Simulation summary

[PET-MAD-S 1.6 (machine-learned potential)] KCu4S3 [P4/mmm], neutral Cu vacancy, 32-atom cell, from the pure elements: defect formation energy = 0.4 eV
[DFT (PBEsol)] Cu3Au-type AuAg₃, (111)-oriented surface, 7.0 Å film: mean distance to the nearest neighbour = 2.856 Å, distance between the film's outermost nuclei = 4.674 Å, shortest distance between two atoms = 2.845 Å
[PET-OMAD-S (machine-learned potential)] SrZrAl₂Ge₂ [Imm2], (010)-oriented surface, 6.4 Å film: surface energy = 0.9 J/m2
[MACE-MPA-0+D3(BJ) (machine-learned potential)] Mo₄SSe₇ [Pm], neutral Hᵢ, 24-atom cell, from the pure elements: defect formation energy = 0.6 eV
[PBE+D3(BJ)] ZnAl₂SiO₆ [P3̄m1], neutral Si(Zn), 40-atom cell: mean outward shift of the defect site's first shell of neighbours = -0.264 Å, largest shift of a host atom = 0.346 Å
[DFT (PBEsol)] Heusler FeCo₂Ge [Fm3̄m], neutral V(Fe), 32-atom cell (remark: doubtful): density of states within about 0.4 eV of the Fermi level = 0.624 states/eV per atom, spin polarisation near the Fermi level = -27.43 %, net spin moment of the cell = 38.69 μB
[DFT (PBE)] HfZrN₂ [P4/mmm]: lattice constant a = 3.226 Å, lattice constant c = 4.571 Å, density = 10.39 g/cm³, mean distance to the nearest neighbour = 2.281 Å, shortest distance between two atoms = 2.281 Å
[WC] Li₁₂WMoN₈ [P4̄m2], neutral V(N) (next to 6 Li and 1 Mo), 44-atom cell: net spin moment of the cell = 1 μB, largest spin moment on one atom = 0.394 μB
[DFT (PBEsol)] CoFe [R3̄m], (112̄0)-oriented surface, 8.7 Å film: work function = 4.3 eV
[r2SCAN meta-GGA] GaSb [I-4m2], neutral Sb vacancy, 32-atom cell: mean outward shift of the defect site's first shell of neighbours = -0.065 Å, largest shift of a host atom = 0.207 Å
[DFT (PBE)] GeC₃Si₄O₁₆ [C2]: energy of mixing from GeSiO4 and CSiO4 in the C2221 structure = 14.39 meV/atom
[DFT (PBEsol)] Ti₆CN₅ [C2/m], (100)-oriented surface, 9.0 Å film: work function = 2.9 eV
[DFT (PBEsol)] Al2InB3SbAs5 [Cm] (remark: doubtful: the gap is so narrow that the bands may be inverted): mean electron mass = 0.33 m_e
[BKS (force field)] silicon(IV) oxide (SiO₂) [Pna2₁], (010)-oriented surface, 7.1 Å film (remark: doubtful): surface energy = 2.8 J/m2; vs lab value: SiO2 (phase not stated): mean surface energy = 0.2577 J/m² (powder, filler surface in air, sum of dispersion and polar components, gravimetric wetting measurement)
[PET-MAD-S 1.6 (machine-learned potential)] titanium disulphide (TiS₂), I(S) in a sheet, 1 in 24: substitution energy = 0.0 eV
[revPBE] B20 cobalt monosilicide [P2₁3], Zn(Co), 1 in 16 (remark: doubtful: it includes the strain energy of another functional's geometry): substitution energy = 2.3 eV
[DFT-LDA] SnSSe [P3m1], sheet, 5 layers: theoretical smallest direct gap = 0.837 eV
[DFT (PBEsol)] SnSi3Ge4 [Amm2], under +2.4% of biaxial strain in the (001) plane: lattice constant a = 4.105 Å, lattice constant b = 8.238 Å, lattice constant c = 11.13 Å
[MS2] zinc-blende aluminium arsenide: volume = 23 Å³/atom; vs lab value: volume = 22.67 Å³/atom (diffraction)
[SevenNet-0 (machine-learned potential)] WReB [Fmmm], (110)-oriented surface, 6.1 Å film: surface energy = 2.7 J/m2
[SevenNet-l3i5 (machine-learned potential)] Cs₃HF₂ [Immm]: lowest optical phonon at the zone centre (negative if imaginary) = 34.10 cm⁻¹
[LAK] SiAl₂ [P3̄m1], neutral Al(Si), 27-atom cell, Al-rich: defect formation energy = -0.1 eV
[DFT (PBE)] ZrSe2, sheet: hole mass (harmonic mean over directions) = 0.179 m_e
[HSE06@PBE] theta-aluminum(III) oxide, (001)-oriented surface, 11.0 Å film: theoretical band gap = 4.5 eV; vs lab value: bulk Al2O3 (θ, C2/m): band gap = 7.4 eV